HSE06 run on Hg3Tl2Se4 (C2/c, no. 15) finished: theoretical VBM–CBM gap = 1.77 eV [experiment: optical gap 1.57 eV (at an unstated temperature)]
r²SCAN+rVV10 shifted to the HSE06 gap run on C14H11BrClNO (P-1, no. 2) finished: long-wavelength limit of the optical refractive index n_∞ = 1.92, electronic contribution to the dielectric constant = 3.69, RI at 589 nm = 2.08, optical birefringence (λ → ∞) = 0.675, birefringence (λ = 589 nm) = 0.940, direct absorption edge (α = 1 μm⁻¹) = 2.93 eV
r2SCAN run on AlPd5Hf (P4/mmm, no. 123) finished: n(Hf 5d) per atom summed over filled states = 2.7, normalized first moment of the occupied Hf 5d projected density of states about E_F = -3.06 eV, n(Pd 4d) per atom summed over filled states = 9.3, normalized first moment of the occupied Pd 4d projected density of states about E_F = -3.13 eV, n(Al 3p) per atom summed over filled states = 2.1, normalized first moment of the occupied Al 3p projected density of states about E_F = -3.11 eV
r²SCAN+rVV10 run on ordered Cs0.5Rb0.5InCl4 (I-4, no. 82) finished: average partial charge on cesium by Bader partitioning = 0.88 e, average partial charge on rubidium by Bader partitioning = 0.88 e, average partial charge on indium by Bader partitioning = 1.70 e, average partial charge on chlorine by Bader partitioning = -0.65 e